MACE-MPA-0 (machine-learned potential) run on ScInO₃ (R32) finished: cell volume per atom = 12.6 A^3/atom
GGA-PBE run on LaLuO₃, (112̄0)-oriented film, about 8 Å thick (on the ordered crystal's own axes), with Sc for the outermost La finished: ionization energy = 4.91 eV
PET-OMat-S (machine-learned potential) run on W₅Mo₂ (C2/m) finished: cell volume per atom = 16.1 A^3/atom
GGA-PBEsol run on TaRe2 (I4/mmm), Nb substituting for Re, 1 in 18 (remark: doubtful: the k-mesh, or the interpolation on it, may be too coarse) finished: DOS near E_F (about ±0.4 eV) = 0.633 states/eV per atom
LDA run on CdZnSeTe (R3m), Bi substituting for Zn, 1 in 7 finished: cell parameter a = 4.285 Å, c lattice constant = 20.99 Å, average nearest-neighbor distance at the 4-coordinate dopant site = 2.947 Å, relative change in volume per atom = 2.918 %
r²SCAN run on BiSbSeTe₂ (R3m), 2D sheet, 3 layers (remark: doubtful) finished: electron affinity (EA) = 4.35 eV
GGA-PBEsol run on In₂AlAsSb₂ (P3m1), neutral H at an interstitial site, under +2% of biaxial strain in the (0001) plane (on the ordered crystal's own axes), 24-atom cell finished: displacement d_max of the most displaced host atom = 0.609 Å
r²SCAN run on Ga₃AlN₃P (Cm), Zn on the Ga site (site 3 of 3), 16.7% Zn finished: cell parameter a = 12.52 Å, length of lattice vector b = 3.187 Å, c lattice constant = 5.854 Å, average nearest-neighbor distance at the 4-coordinate dopant site = 2.116 Å, relative change in volume per atom = -1.567 %
vdW-DF-cx run on Si-I(110), 11.5 Å film, hydrogen-capped finished: electron affinity (EA) = 3.80 eV
r²SCAN run on ZrTiSi₂ (Pmn2₁), Ta on the Ti site, 12.5% Ta finished: DOS near E_F (about ±0.4 eV) = 0.336 states/eV per atom
HSE run on BiSbTe₃ (C2/m), 2D sheet, 1 layer finished: calculated minimum direct band gap = 1.365 eV
GGA-PBE run on thortveitite (Sc2Si2O7) (C2/m), (110) surface, 5.1 Å film finished: average nearest-neighbor distance = 1.717 Å, slab thickness between the outermost nuclei = 4.050 Å, minimum distance between any two atoms = 1.637 Å
GGA-PBE run on alumotantite (AlTaO₄), (010) slab, 5.7 Å film finished: surface energy per unit area = 0.76 J/m^2
RPBE run on Sn₄SSe₂Te (Pm) finished: calculated bandgap energy = 0.53 eV
GGA-PBEsol run on In2O3 (Pbca), neutral O interstitial, 40-atom cell, O-rich finished: energy of formation = 1.68 eV
PW91 run on Ga₂AlPAs₂(100) (I4̄m2), 7.9 Å film finished: electron affinity (EA) = 4.15 eV
r²SCAN run on Li8BC7 (C2/m), far pair finished: cell spin magnetic moment = 2 μB, largest on-site spin moment = 0.371 μB, E(pair) − E(isolated defects) = -0.009 eV
PBE+D3(BJ) run on Sb2Se3 (Pnma), sheet, 1 layer finished: calculated minimum direct band gap = 0.855 eV; vs experiment: bulk Sb2Se3 (orthorhombic, Pnma): smallest direct gap 1.17 eV (298 K)
MACE-MPA-0 (machine-learned potential) run on HfO₂ (Pca2₁) finished: cell volume per atom = 11.2 A^3/atom; vs experiment: HfO2 (P21/c): volume 11.53 Å³/atom (diffraction)
HSE06@PBE run on MgZn₂Te₃ (P3m1) finished: calculated minimum direct band gap = 2.163 eV
HSE06@PBE run on InSb₃Se₂STe₃, 2D sheet (remark: doubtful) finished: electron affinity (EA) = 4.57 eV
LDA run on Al(111) (Fm3̄m), 7.0 Å film (remark: doubtful: it includes the strain energy of another functional's geometry) finished: surface energy per unit area = 0.94 J/m^2; vs experiment: Al (Fm-3m): mean surface energy 1.08 J/m² (polycrystal)
GGA-PBEsol run on cubic Ba₂YTaO₆(110), 8.9 Å film finished: ionization energy = 5.34 eV
GGA-PBE run on Heusler LiAg2Sn (Fm-3m), Cd substituting for Ag, 12.5% Cd finished: cell parameter a = 6.735 Å, average nearest-neighbor distance at the 8-coordinate dopant site = 2.969 Å, relative change in volume per atom = 2.291 %
PBE+D3(BJ) run on CuBi(101̄0) (P6₃/mmc), 15.0 Å film finished: work function φ = 3.98 eV
LDA run on Al₅P₄As(112̄0) (R3m), 7.8 Å film finished: ionization energy = 5.82 eV
HSE03 run on Mn₂Co₂N (Cmmm), C on the N site, 1 in 5 finished: cell spin magnetic moment = 47.32 μB, largest on-site spin moment = 2.903 μB
GGA-PBE run on HfSnO₄(100) (P4̄2₁m), 7.3 Å film finished: average nearest-neighbor distance = 2.020 Å, slab thickness between the outermost nuclei = 6.910 Å, minimum distance between any two atoms = 1.984 Å
LDA run on InCu3O2 (R-3m), (0001) surface, 6.5 Å film finished: electron affinity (EA) = 4.19 eV
LDA run on bronze-phase TiO₂(100), 5.9 Å film finished: ionization energy = 8.18 eV; vs experiment: TiO2 (phase not stated): ionisation energy 7.3 eV
GGA-PBE run on Ru₂Al₃, (001)-oriented film, about 7 Å thick, with Co for the outermost Al finished: work function φ = 4.27 eV
WC run on ZrBeSi(112̄0) (P6₃/mmc), 5.6 Å film (remark: doubtful: it includes the strain energy of another functional's geometry) finished: surface energy per unit area = 2.49 J/m^2